Sr3Ta2O8 (C2/c) was studied in HSE06, where its calculated least direct gap equals 5.67 eV, its density equals 6.28 g/cm³ and its energy above competing phases equals 48 meV/atom.

Ca2V2O7 (P-1) was studied in HSE06, where its calculated least direct gap equals 4.59 eV. Experimentally, it has a band gap of 2.67 eV (powder, UV-visible absorption edge).